Computed values

Ca3ZnO [Pm-3m, no. 221], (110)-plane biaxial strain: -1%
functional: MACE-MPA-0 (machine-learned potential)
cell volume per atom: 22 A^3/atom

Pb2Sn2HgS5 [Cm], +1% biaxial strain in the (001) plane
functional: DFT (PBEsol)
cell volume per atom: 25 A^3/atom

zinc silicate-V [Imma, no. 74], (001)-plane biaxial strain: +3%
functional: DFT (PBEsol)
computed E_gap: 2.2 eV
expt.: unstrained Zn2SiO4 (willemite, R-3): band gap 5.4 eV

CaCuO2 [Pmmn]
functional: r2SCAN+SOC
computed E_gap: 0.5 eV
expt.: CaCuO2 (P4/mmm): band gap 1.5 eV

Ca3Mg2Cu2P4 [P-3m1, no. 164]
functional: G0W0+BSE
median energy of optical transitions: 3.829 eV

InPbIO6 [P312, no. 149]
functional: QSGW
computed E_gap: 4.5 eV

Nb2Re2Se5Te3 [P3m1, no. 156], with the lattice vectors of Pt2Re2Se5Te3
functional: rev-vdW-DF2
remark: doubtful
maximum local spin moment: 0.380 Bohr magnetons

Ru7Si2O12 [C2/c, no. 15], with the lattice vectors of Fe7Si2O12
functional: DFT (r2SCAN)
average nearest-neighbor distance: 1.807 Å
average distance from the Ru site to its first coordination shell: 2.093 Å

VNiGe [P-6m2, no. 187], applied [0001]–[1-100] shear of +4.5%
functional: DFT (PBEsol)
reflectance at 589 nm: 48.55 %
optical constant n at 589 nm: 3.663
optical constant n at 193 nm: 2.006
extinction coefficient at 193 nm: 2.448

Zn5Hg2Se7 [R3m, no. 160]
functional: Stillinger-Weber (force field)
lowest zone-center optical phonon frequency (negative if imaginary): 23.81 1/cm

C3H5N5 [P21/c, no. 14], under 4 GPa
functional: r2SCAN+D3(BJ)
cell volume per atom: 7 A^3/atom
expt.: C3H5N5 (P21/c) at ambient pressure: volume 9.01 Å³/atom (298 K, diffraction)

HgAl2Po4 [I-4, no. 82], (001)-plane biaxial strain: +1%
functional: PET-MAD-S 1.6+D3(BJ) (machine-learned potential)
cell volume per atom: 35 A^3/atom